Simulation summary

orthorhombic CrLaSi2 (Cmcm) | PBEsol (remark: not the ground state) | density of states within about 0.2 eV of the Fermi level 0.682 states/eV per atom | spin polarisation near the Fermi level 36.04 % | shear modulus (Hill average) 61.72 GPa | Young's modulus (Hill average) 155.3 GPa | largest spin moment on one atom 1.036 μB | Poisson's ratio (Hill average) 0.259
Ba2GaAl (R3m), +4.5% biaxial strain in the (0001) plane, other dimensions held | mBEEF | density of states within about 0.2 eV of the Fermi level 0.526 states/eV per atom | mean Fermi velocity 2.526 10⁵ m/s | mean in-plane stress, positive in tension 2.520 GPa
tetragonal La4N3 (I4/mmm) | PBEsol | density of states within about 0.2 eV of the Fermi level 0.460 states/eV per atom | shear modulus (Hill average) 57.53 GPa | Young's modulus (Hill average) 144.2 GPa | elastic constant C11 187.9 GPa | elastic constant C12 53.56 GPa | elastic constant C13 51.45 GPa
InGaSb2 (R3m) | rev-vdW-DF2 | density of states within about 0.2 eV of the Fermi level 0.043 states/eV per atom
Ti2InN (P63/mmc) | LDA | density of states within about 0.2 eV of the Fermi level 0.562 states/eV per atom
rhombohedral Cu3Pt2 (R-3m), (0001)-plane biaxial strain: +2.4% | vdW-DF3-opt1 | density of states within about 0.2 eV of the Fermi level 0.405 states/eV per atom | energy relative to the unstrained cell 13.46 meV/atom | mean in-plane stress, positive in tension 7.472 GPa
tetragonal ZnIr2Ge (P4/mmm) | rev-vdW-DF2 | density of states within about 0.2 eV of the Fermi level 0.398 states/eV per atom
tetragonal Mo3Si4 (I4/mmm) | PBEsol | density of states within about 0.2 eV of the Fermi level 0.246 states/eV per atom
hexagonal Hf2S (P6_3/mmc), (0001)-plane biaxial strain: -1.5% | PBEsol (remark: doubtful) | density of states within about 0.2 eV of the Fermi level 0.512 states/eV per atom
AlB2-type CrB2 (P6/mmm), (11-20)-plane biaxial strain: +1.5% | HSE06 | density of states within about 0.2 eV of the Fermi level 0.175 states/eV per atom | spin polarisation near the Fermi level 4.37 % | largest spin moment on one atom 2.515 μB | energy relative to the unstrained cell 6.271 meV/atom | mean in-plane stress, positive in tension 8.434 GPa [expt.: unstrained CrB2 (hexagonal C32 (AlB2-type), P6/mmm): ordered moment = 0.5 μB (single crystal, for Cr, neutron scattering)]
hexagonal ZnTi4C2Sb (P-6m2) | r2SCAN | density of states within about 0.2 eV of the Fermi level 0.481 states/eV per atom
rhombohedral Sb3S2 (R-3m) | r²SCAN+SOC | density of states within about 0.2 eV of the Fermi level 0.547 states/eV per atom
tetragonal YLa2Ge (P4/mmm) | HSE06 | density of states within about 0.2 eV of the Fermi level 0.839 states/eV per atom | mean Fermi velocity 4.113 10⁵ m/s | shear modulus (Hill average) 29.85 GPa | Young's modulus (Hill average) 73.93 GPa | elastic constant C11 82.67 GPa | elastic constant C12 21.09 GPa
Ta2NbRe (Fm-3m) | TPSS | density of states within about 0.2 eV of the Fermi level 0.757 states/eV per atom | mean Fermi velocity 6.220 10⁵ m/s
orthorhombic TiNbHf2N2 (Amm2) | HSE06 | density of states within about 0.2 eV of the Fermi level 0.319 states/eV per atom
Pd3Zn (Pmmm), on the lattice of Rh3Zn | rev-vdW-DF2 (remark: doubtful: the average over energy may be far from the value at the Fermi level itself, and can even change the other way) | density of states within about 0.2 eV of the Fermi level 0.870 states/eV per atom
hexagonal PdTiGe (P-62m), (0001)-plane biaxial strain: +1.2% | LDA | density of states within about 0.2 eV of the Fermi level 0.490 states/eV per atom | energy relative to the unstrained cell 1.995 meV/atom | mean in-plane stress, positive in tension 1.878 GPa
SrLaAg2Sn2 (P-3m1) | HSE06 | density of states within about 0.2 eV of the Fermi level 0.411 states/eV per atom | shear modulus (Hill average) 28.18 GPa | Young's modulus (Hill average) 70.44 GPa | elastic constant C11 110.3 GPa | elastic constant C12 25.18 GPa | elastic constant C13 33.26 GPa
tetragonal ZnNi6W (P4/mmm) | HSE06 | density of states within about 0.2 eV of the Fermi level 0.185 states/eV per atom
Cu3Au-type Ni3Mn, (001)-plane biaxial strain: -1.6% | rSCAN | density of states within about 0.2 eV of the Fermi level 0.502 states/eV per atom | mean Fermi velocity 4.526 10⁵ m/s | spin polarisation near the Fermi level -25.81 % | largest spin moment on one atom 3.590 μB [expt.: unstrained Ni3Mn (Pm-3m): ordered moment = 3.18 μB (powder, for Mn, ordered, W = 0.905, neutron diffraction)]
monoclinic VMoS4 (P2/m) | AM05+SOC | density of states within about 0.2 eV of the Fermi level 0.589 states/eV per atom
tetragonal CrVMoWC2 (P4mm) | vdW-DF3-opt1 | density of states within about 0.2 eV of the Fermi level 0.459 states/eV per atom
Heusler GaCo2Fe, +2.4% biaxial (001) strain at constant perpendicular cell length | optB86b-vdW | density of states within about 0.2 eV of the Fermi level 0.303 states/eV per atom | mean Fermi velocity 5.672 10⁵ m/s | spin polarisation near the Fermi level 49.29 % | largest spin moment on one atom 2.761 μB | energy relative to the unstrained cell 16.91 meV/atom | mean in-plane stress, positive in tension 9.356 GPa
orthorhombic V2ZrC2 (Immm) | PBEsol | density of states within about 0.2 eV of the Fermi level 0.367 states/eV per atom | shear modulus (Hill average) 144.4 GPa | Young's modulus (Hill average) 350.9 GPa | Poisson's ratio (Hill average) 0.215 | longitudinal speed of sound in a polycrystal 8.153 km/s | transverse speed of sound in a polycrystal 4.912 km/s